Task: estimate the PBEsol+DMFT result for NiAu₃ (P4/mmm, No. 123).
Answer: calculated Eg 0.00 eV

Task: estimate the LAK result for HfZr₄Au (P4/mmm, No. 123).
Answer: calculated Eg 0.00 eV

Q: What does DFT-HSE06 give for AgZn2BO4 (I-42m)?
A: The calculated Eg is 2.12 eV.

Q: What does HSEsol+SOC give for Sr₂Ag₃In (Cm, No. 8) (under 3 GPa pressure)?
A: The calculated Eg is 0.00 eV.

Q: What does LC-ωPBE give for In2Ga3As4Sb (Cm)?
A: The calculated Eg is 5.34 eV.

Task: estimate the DFT-PBEsol result for alpha-GeTe.
Answer: calculated Eg 0.33 eV
In the lab, it shows a band gap of 0.6 eV (distorted rock salt).

Q: What does evGW0@r2SCAN give for AlTe (R3̄m, No. 166) ((0001) plane strained biaxially by +1.5%, remaining dimensions unchanged)?
A: The calculated Eg is 1.85 eV.

Task: estimate the DFT-HSE06 result for BaIr₂Cu (R3m, No. 160).
Answer: calculated Eg 0.00 eV

Q: What does DFT-r2SCAN give for InNbO₃ (P4mm, No. 99) (remark: doubtful: it relaxed to a cell whose proportions differ from the given one's by over 8%)?
A: The calculated Eg is 0.59 eV.

Q: What does GW (G0W0 from r2SCAN) give for MoSTe (R3m) (-1% biaxial strain in the (0001) plane)?
A: The calculated Eg is 0.85 eV.

Task: estimate the HSE12s result for Mg2Sc2Cu3Zn (P-4m2).
Answer: calculated Eg 0.00 eV

Q: What does DFT-r2SCAN give for In₃AlNAs₃ (Cm, No. 8)?
A: The calculated Eg is 0.00 eV.

Q: What does HSE12 give for RuCo₄Al₅ (P4/mmm, No. 123)?
A: The calculated Eg is 0.00 eV.

Task: estimate the DFT-HSE06 result for VSn3S5Se3 (Pm).
Answer: calculated Eg 0.00 eV

Task: estimate the DFT-PBEsol result for GdTmIn (P63/mmc).
Answer: calculated Eg 0.00 eV

Task: estimate the DFT-HSE06 result for Cs4Mg2Zn2As3P (Fmm2).
Answer: calculated Eg 1.23 eV

Task: estimate the HSEsol result for TiO₂ (C2/m, No. 12).
Answer: calculated Eg 3.89 eV
Measurements on TiO2 (anatase, I41/amd) find a band gap of 3.2 eV.

Task: estimate the DFT-HSE06 result for YbAg₂Si₂ (Fmmm, No. 69).
Answer: calculated Eg 0.00 eV

Task: estimate the MS2 result for Rb₂ScInI₄Br₂ (P1̄, No. 2).
Answer: calculated Eg 2.28 eV

Q: What does DD-RSH-CAM give for Lu₂O₂S (P3̄m1, No. 164)?
A: The calculated Eg is 4.88 eV.
When Lu2O2S (P-3m1) is measured, the band gap is 4.48 eV (powder, diffuse reflectance).

Task: estimate the vdW-DF2 result for InAl₃N₂As₂ (P3m1, No. 156) (biaxially strained by +0.5% in the (112̄0) plane).
Answer: calculated Eg 0.00 eV

Q: What does DFT-PBEsol give for Al₃Co₄Si₄ (I4̄3m, No. 217) (in the Mg₃Co₄Si₄ lattice)?
A: The calculated Eg is 0.00 eV.

Task: estimate the DFT-HSE06 result for Y₂O₂Te (I4/mmm, No. 139) (under 2.5 GPa pressure).
Answer: calculated Eg 1.68 eV

Q: What does DFT-HSE06 give for MgSiPBi (I2₁2₁2₁, No. 24)?
A: The calculated Eg is 0.83 eV.